{"formula": "SnSi7", "sg": "P-43m", "xc": "r2SCAN", "cell volume per atom [Å³/atom]": 21.7}
{"formula": "SnGe5N8", "sg": "Pm", "case": "+3.6% shear strain between [001] and [010]", "xc": "PET-OMAD-S (machine-learned potential)", "energy relative to the unstrained structure [meV atom⁻¹]": 2.843, "shear component of the stress tensor [GPa]": 2.039}
{"formula": "monoclinic ZrO2", "sg": "P21/c", "case": "+2% uniaxial strain along [001], other dimensions held", "xc": "LDA", "calculated minimum direct band gap [eV]": 3.624, "expt.": "unstrained ZrO2 (monoclinic, P21/c): smallest direct gap = 5.3 eV (electron energy loss spectroscopy)"}
{"formula": "vacancy-ordered double perovskite K2TiCl6", "xc": "PBEsol", "lattice parameter a [Å]": 9.716, "ρ [g/cm^3]": 2.453, "mean NN distance [Å]": 2.578, "minimum distance from Ti to its nearest neighbors [Å]": 2.333, "maximum first-shell Ti–neighbour separation r_max [Å]": 2.333, "expt.": "a = 9.78 Å (cubic), density = 2.4 g/cm³ (298 K)"}
{"formula": "Cd3S2Se", "sg": "P3m1", "case": "+0.75% biaxial strain in the (0001) plane", "xc": "PBE0@PBE", "calculated minimum direct band gap [eV]": 2.204}
{"formula": "InAgBr2", "sg": "R3m", "case": "at 2 GPa", "xc": "PBEsol", "relative volume change [%]": -15.00}
{"formula": "Ni3Cu3Sb2", "sg": "Pmm2", "xc": "PET-OMat-S (machine-learned potential)", "E_form [eV per atom]": -0.03}
{"formula": "ZnSiO3", "sg": "Imm2", "case": "-3% uniaxial strain along [010]", "xc": "mBJ", "calculated minimum direct band gap [eV]": 4.370}
{"formula": "Ag2VO2F", "sg": "P-1", "xc": "r2SCAN", "magnetization M [μB per atom]": 0.00}
{"formula": "WC-type NbN", "sg": "P-6m2", "case": "on the lattice of WN", "xc": "SCAN", "density of states at the Fermi level [states/eV per atom]": 0.082}
{"formula": "Al2Zr2O7", "sg": "C2/m", "xc": "r2SCAN", "conduction-band effective mass [m₀]": 1.27}
{"formula": "Pb3WO5BrCl", "sg": "Cmcm", "case": "-2% biaxial strain in the (010) plane", "xc": "r2SCAN", "maximum first-shell Br–neighbour separation r_max [Å]": 3.135, "εzz (z normal to the (010) plane) [%]": 2.980}
{"formula": "RhIrO4", "sg": "Cmmm", "case": "+1.6% uniaxial strain along [001]", "xc": "MACE-MPA-0 (machine-learned potential)", "energy relative to the unstrained structure [meV atom⁻¹]": 3.023, "uniaxial stress (+ tensile, − compressive) [GPa]": 5.512}
{"formula": "CeAgSn", "sg": "P63mc", "xc": "PBE+D3", "remark": "doubtful: it includes the strain energy of another functional's geometry", "E_form [eV per atom]": -0.51}
{"formula": "Ba3SrZr2O8", "sg": "Amm2", "xc": "PBE", "cell volume per atom [Å³/atom]": 17.2}
{"formula": "Bi2CoNiO6", "sg": "P4mm", "xc": "rev-vdW-DF2", "E_form [eV per atom]": -1.16}
{"formula": "Cd2HfTiO6", "sg": "R3", "case": "+2% biaxial strain in the (0001) plane", "xc": "PBEsol", "energy relative to the unstrained structure [meV atom⁻¹]": 9.664, "mean biaxial stress (tension positive) [GPa]": 6.575}
{"formula": "TaVMoSi6", "sg": "P2", "case": "-2.4% biaxial strain in the (001) plane", "xc": "PET-OMat-S (machine-learned potential)", "cell volume per atom [Å³/atom]": 13.2}
{"formula": "WTa3N4", "sg": "P2/m", "xc": "PET-OMat-S (machine-learned potential)", "remark": "without LO-TO splitting", "highest Γ-point phonon frequency [cm-1]": 574}
{"formula": "Li3AgH4", "sg": "R-3m", "xc": "SevenNet-l3i5+D3(BJ) (machine-learned potential)", "E_form [eV per atom]": -0.24}
{"formula": "InFe3O6", "sg": "R3", "xc": "revPBE", "remark": "doubtful", "conduction-band effective mass [m₀]": 3.52}
{"formula": "NaLiBi2O6", "sg": "R3", "xc": "PBEsol", "remark": "doubtful: the result may have an error that comes from the set-up or the analysis", "mean distance between the Bi site and its first-shell neighbors [Å]": 2.116}
{"formula": "K3NaS2O8", "sg": "P-3m1", "case": "+1.2% biaxial strain in the (10-10) plane", "xc": "PBEsol", "cell volume per atom [Å³/atom]": 14.7, "expt.": "unstrained K3NaS2O8 (P-3m1): volume = 14.59 Å³/atom (diffraction)"}
{"formula": "BaSrZr2O6", "sg": "Fm-3m", "case": "at 4 GPa", "xc": "HSE06@PBE", "calculated energy gap [eV]": 5.20}
{"formula": "LiInSe2", "sg": "Pna21", "case": "-1% biaxial strain in the (010) plane", "xc": "CHGNet 0.3.0 (machine-learned potential)", "cell volume per atom [Å³/atom]": 27.1}
{"formula": "half-Heusler IrMnSb", "case": "+2.4% uniaxial strain along [001], other dimensions held", "xc": "revPBE", "near-Fermi-level density of states (DOS, window half-width ≈ 0.2 eV) [states/eV per atom]": 0.522, "average vF [10⁵ m/s]": 4.251, "spin polarisation in the vicinity of the Fermi level [%]": 34.42, "largest on-site spin moment [μB]": 3.365}
{"formula": "Ti8Si5Ge3", "sg": "Cm", "case": "at 4 GPa", "xc": "PBE", "maximum first-shell Ti–neighbour separation r_max [Å]": 3.272, "relative volume change [%]": -2.894}
{"formula": "Mg2SiGeO6", "sg": "R3", "xc": "vdW-DF-cx", "remark": "doubtful: it includes the strain energy of another functional's geometry", "E_form [eV per atom]": -2.61}
{"formula": "Y2GeO5", "sg": "C2/c", "case": "-2.4% biaxial strain in the (100) plane", "xc": "PBE", "calculated minimum direct band gap [eV]": 4.255}
{"formula": "Sc2AsPO8", "sg": "I-4m2", "case": "+1.5% biaxial strain in the (001) plane", "xc": "r2SCAN", "lattice parameter a [Å]": 6.779, "lattice parameter c [Å]": 5.918, "ρ [g/cm^3]": 3.954, "mean NN distance [Å]": 1.713, "minimum distance from Sc to its nearest neighbors [Å]": 2.154, "maximum first-shell Sc–neighbour separation r_max [Å]": 2.314}
{"formula": "Hf8C3N3", "sg": "C2/m", "case": "+2% biaxial strain in the (001) plane", "xc": "PBEsol", "near-Fermi-level density of states (DOS, window half-width ≈ 0.4 eV) [states/eV per atom]": 0.426, "energy relative to the unstrained structure [meV atom⁻¹]": 13.52, "mean biaxial stress (tension positive) [GPa]": 8.120}
{"formula": "Pb2ZrTiO6", "sg": "P4mm", "case": "-3% biaxial strain in the (001) plane", "xc": "AM05", "conduction-band effective mass [m₀]": 0.84}